[DFT-r2SCAN] monoclinic PtPdCa3 (space group P2_1/c, No. 14): volume = 26.2 Å³ per atom
[DFT-r2SCAN] hexagonal WScC2 (space group P6_3/mmc, No. 194): volume = 11.1 Å³ per atom
[r2SCAN+U] FeWO4 (space group Cmmm): volume = 10.9 Å³ per atom; vs experimental value: FeWO4 (P2/c): volume = 11.31 Å³/atom (diffraction)
[DFT-r2SCAN] tetragonal Pd5Sr2As2 (space group P4/mmm, No. 123): volume = 20.0 Å³ per atom